DFT results

## BiSbTe3, freestanding sheet, under an in-plane biaxial strain of -1.5%
PBE+D3(BJ) results
strain energy per atom: 3.544 meV per atom
average in-plane stress (tensile positive): -1.196 N/m

## Sn2GeTe3 (P-3m1, no. 164), uniaxially strained by +1% along [0001]
GGA-PBE results
V/N: 30.8 Å³ per atom

## PdAs2O6 (palladium(II) metaarsenate) (P-31m, no. 162)
PET-OMat-S (machine-learned potential) results
V/N: 11.1 Å³ per atom

## TaVO5 (P2_1/m, no. 11), biaxially strained by +1.5% in the (010) plane
r²SCAN results
hole effective mass m_h* harmonically averaged over directions: 2.564 m_0
strain energy per atom: 4.360 meV per atom
direction-averaged in-plane stress σ_ip (positive for tension): 3.700 GPa

## gaspéite (nickelous carbonate), uniaxially strained by +1% along [11-20]
LDA+U results
maximum atom-resolved spin moment: 1.713 μB
experiment: NiCO3 (R-3c): ordered moment 1.9 μB (for Ni, at 4.5 K, by neutron diffraction, on a powder)

## α-cristobalite silicon(IV) oxide, uniaxially strained by +2% along [001]
Tersoff (force field) results
V/N: 15.5 Å³ per atom
experiment: unstrained SiO2 (P41212): volume 14.36 Å³/atom (301 K, diffraction)

## Sb2Te3 (R-3m), +3% biaxial strain in the (0001) plane
PBE+D3(BJ) results
strain component in the direction normal to (0001): -3.197 %

## rhombohedral bismuth iron oxide (R3c, no. 161), biaxially strained by +1.5% in the (0001) plane
GGA-PBEsol results
V/N: 12.3 Å³ per atom
experiment: unstrained BiFeO3 (R3c): volume 12.40 Å³/atom (10 K, diffraction)

## Sc4GaN5 (C2/m)
GGA-PBE results
bulk modulus B: 197 GPa

## CdZnSn2O6 (R3)
GGA-PBE results
calculated E_g^dir: 1.436 eV

## Cd2Zn3S5 (R3m), -1% biaxial strain in the (11-20) plane
mBJ results
CBM effective mass: 0.27 m_0

## ZrTiO4 (zirconium titanate) (P2/c, no. 13)
GGA-PBEsol results
formation energy: -3.30 eV atom⁻¹
experiment: ZrTiO4 (Pbcn): formation enthalpy -2024.1 kJ/mol (298 K)